Calculated properties

NbZrO4 (P-4m2), (001) plane strained biaxially by +2.4%
functional: BLYP
mean atomic volume: 12 Å³/atom

In6PAs5 (Cm), -1.5% biaxial strain in the (100) plane
functional: MACE-MPA-0 (machine-learned potential)
mean atomic volume: 29 Å³/atom

HfTaGe2Si2 (C2)
functional: DFT-PBE
mean atomic volume: 16 Å³/atom

LaMoGe3 (P63/mmc)
functional: MACE-MPA-0 (machine-learned potential)
mean atomic volume: 20 Å³/atom

ordered Hf0.5Ti0.5Se2 (Cmmm), +3% [100] uniaxial strain
functional: PET-MAD-S 1.6 (machine-learned potential)
mean atomic volume: 25 Å³/atom

AlGaP2 (P-4m2)
functional: DFT-PBE
mean atomic volume: 21 Å³/atom

Al2ScIn3N6 (C2)
functional: DFT (r2SCAN)
mean atomic volume: 11 Å³/atom

LaIn2N3 (P-3m1), ordered, space group P3m1, 17% unlike pairs
functional: DFT-PBEsol
mean atomic volume: 14 Å³/atom

ordered WS0.75Se1.25 (P3m1), (0001) plane strained biaxially by +1%
functional: PBE+D3(BJ)
mean atomic volume: 19 Å³/atom

gallium antimonide
functional: revTPSS
mean atomic volume: 29 Å³/atom

CoCu (I4_1/amd)
functional: MACE-MPA-0 (machine-learned potential)
mean atomic volume: 11 Å³/atom

hexagonal YAlO3 (P63/mmc)
functional: SevenNet-l3i5 (machine-learned potential)
mean atomic volume: 12 Å³/atom
experiment: volume = 12.34 Å³/atom (diffraction)

KTlBr2 (P-3m1)
functional: DFT-PBE
mean atomic volume: 38 Å³/atom

Cs2SeBr6 (Fm-3m), +0.5% biaxial strain in the (001) plane
functional: DFT-PBE
mean atomic volume: 35 Å³/atom

Pb2GaNbO6 (P4/mmm)
functional: DFT-PBEsol
mean atomic volume: 13 Å³/atom

InBPAs (Pmm2)
functional: DFT-PBE
mean atomic volume: 19 Å³/atom

WGeSi (Cm), -1.6% [001] uniaxial strain
functional: DFT-PBEsol
mean atomic volume: 14 Å³/atom

B1 potassium hydride
functional: DFT-PBEsol
mean atomic volume: 22 Å³/atom
experiment: volume = 23.15 Å³/atom (diffraction)

ordered MnSe0.5Te0.5 (P-6m2)
functional: DFT-PBE
mean atomic volume: 21 Å³/atom

SnGeSb2Te5 (Cm)
functional: DFT (LDA)
mean atomic volume: 31 Å³/atom

Hf2Zr3VN6 (C2), -1.5% [010] uniaxial strain
functional: MACE-MPA-0 (machine-learned potential)
mean atomic volume: 12 Å³/atom

Sr2SnPbO6 (P4/mmm)
functional: DFT-PBE
mean atomic volume: 15 Å³/atom

pyrochlore calcium pyroniobate
functional: MACE-MPA-0+D3(BJ) (machine-learned potential)
mean atomic volume: 13 Å³/atom
experiment: volume = 12.56 Å³/atom (diffraction)

MoCoAl10 (R-3), (0001) plane strained biaxially by +0.8%
functional: PET-OMat-S (machine-learned potential)
mean atomic volume: 15 Å³/atom